Compound; Space group; Case; experiment; Theory; Remark; Result
Ba2Fe2O5 (dibarium ferrite); No. 194; -; -; r²SCAN+U; -; magnetic moment per atom 0.0 μB per atom
KNbTeO6; No. 46; neutral O vacancy defect (VO); -; HSE; -; vacancy-induced Δμ_tot 0.00 μB
Hf2In2N; P63/mmc; interstitial He; -; r²SCAN; -; "single-atom helium binding energy in the host -1.97 eV; partial atomic volume of a single added He atom 6.8 Å³; net spin moment change of the simulation cell after inserting one helium atom 0.00 μB"
BiMg2VO6; Pnma; (301) surface; -; r²SCAN; -; surface energy per unit area 0.8 J/m2
LiTaO2; P63/mmc; -; -; HSEsol; -; mean atomic volume 9 Å3/atom
La2SiO4Se; Pbcm; -; -; r²SCAN+rVV10; -; mean atomic volume 16 Å3/atom
Gd7HfV7SiO32; Fmm2; (100) surface; -; r²SCAN; perhaps lowered by a distortion; surface energy per unit area 1.6 J/m2
Zr9Ga2C6; No. 12; -; -; r²SCAN; -; heat of formation -0.8 eV per atom
YBiTiO6; No. 149; -; -; r²SCAN+rVV10; -; "crystal density 6.26 g/cm³; E_coh 5.79 eV per atom"
CoAl2O4; Fd-3m; -; ordered moment 2.4 μB (spinel, powder, for Co, 1.6 K, zero-field 59Co NMR with measured hyperfine coupling); r²SCAN+U; -; "highest magnetic moment on any atom 2.50 μB; J_s 0.00 T; E(lowest non-FM order) − E(FM) -11 meV per magnetic atom"
Mo23Rh4Al3; P4/mmm; -; -; r²SCAN; -; bulk modulus K 257 GPa
Ti33GeSi14; No. 22; -; -; r²SCAN; -; magnetic moment per atom 0.0 μB per atom
Cs2TeO4 (cesium tellurate); No. 62; (010) face; -; r²SCAN+rVV10; -; surface energy per unit area 0.3 J/m2
Hf2GeSiO8; No. 12; -; -; r²SCAN; -; theoretical band-gap energy 5.5 eV
VO(SO4) (vanadium(IV) oxide sulfate); No. 9; -; -; r²SCAN+U+rVV10; -; "shear elastic modulus 53 GPa; Young's modulus 131 GPa"
ScAsO4; P21/c; -; -; r²SCAN+rVV10; -; heat of formation -2.4 eV per atom
BaPbAl4O2(BO3)4; R-3; -; -; r²SCAN; -; heat of formation -2.9 eV per atom
In2SnTe(110) surface; No. 122; -; -; r²SCAN+rVV10; -; surface energy per unit area 0.5 J/m2
Zr2CN; No. 166; -; -; GGA-PBEsol; -; mean atomic volume 12 Å3/atom
Tl4TiO4; No. 88; -; -; r²SCAN+rVV10; -; mean atomic volume 23 Å3/atom
Ba6Ca2As2Te5; R-3m; -; -; HSE; -; theoretical band-gap energy 2.2 eV
ScAl2SiSe4; No. 164; start: r²SCAN; -; G0W0 from r²SCAN; -; "G0W0-corrected r2SCAN minimum direct band gap 2.36 eV; difference between the direct and fundamental band gaps (G0W0 from r2SCAN) 0.18 eV"
Ca3CdO4; No. 221; -; -; r²SCAN; -; heat of formation -2.7 eV per atom
PdCu2Zn5; No. 139; -; -; r²SCAN; -; heat of formation -0.2 eV per atom